ZnO (F-43m), -1.5% biaxial strain in the (110) plane
functional: DFT-PBEsol
remark: doubtful
average ε_∞: 6.281
long-wavelength index of refraction (isotropic average): 2.506
experiment: unstrained ZnO (P63mc): refractive index = 1.99 (powder, at 589 nm, average index); unstrained ZnO (wurtzite, P63mc): electronic permittivity = 3.75

In2Te5 (#87)
functional: DFT-PBEsol
remark: doubtful
average ε_∞: 16.25
long-wavelength index of refraction (isotropic average): 4.031

zinc-blende ZnSe (F-43m)
functional: DFT-PBE
remark: doubtful
average ε_∞: 7.379
long-wavelength index of refraction (isotropic average): 2.716
experiment: electronic permittivity = 5.7, refractive index = 2.44 (at 2300 nm)

Al3As2Sb (#119), -2% isotropic strain within the (001) plane
functional: DFT-PBE
remark: doubtful
average ε_∞: 10.59
long-wavelength index of refraction (isotropic average): 3.255

chalcopyrite MgP2Si (#122), +1.6% strain applied along the [001] axis
functional: DFT-PBEsol
remark: doubtful
average ε_∞: 8.835
long-wavelength index of refraction (isotropic average): 2.972
experiment: unstrained MgP2Si (I-42d): electronic permittivity = 7.423 (single crystal, in the basal plane, ellipsometry)

FNTi (#216), in the unit cell of HfNF
functional: DFT-PBE
average ε_∞: 11.20
long-wavelength index of refraction (isotropic average): 3.347
refractive index difference n_e − n_o: 0.000

YAlN2 (C2/m)
functional: DFT-PBEsol
remark: doubtful
average ε_∞: 7.986
long-wavelength index of refraction (isotropic average): 2.826

cubic O3SrTi, under biaxial strain of +3% in the (001) plane, other dimensions fixed
functional: DFT-PBE
average ε_∞: 6.355
experiment: unstrained O3SrTi (Pm-3m): electronic permittivity = 6.2 (square of refractive index)

rock-salt CsI
functional: DFT-PBEsol
average ε_∞: 2.870
experiment: CsI (Pm-3m): electronic permittivity = 3 (table mostly at 300 K)

AlAs2Ga3P2 (#8), -0.75% strain applied along the [001] axis
functional: DFT-PBE
remark: doubtful
average ε_∞: 11.27
long-wavelength index of refraction (isotropic average): 3.357

AlGaInN3 (#156)
functional: DFT-PBE
remark: doubtful
average ε_∞: 7.034
long-wavelength index of refraction (isotropic average): 2.652

BrCs (#225), in the unit cell of CsCl
functional: DFT-PBEsol
average ε_∞: 2.876
long-wavelength index of refraction (isotropic average): 1.696
refractive index difference n_e − n_o: 0.000
experiment: unstrained BrCs (Pm-3m): electronic permittivity = 2.78 (square of refractive index), refractive index = 1.667 (at 5000 nm)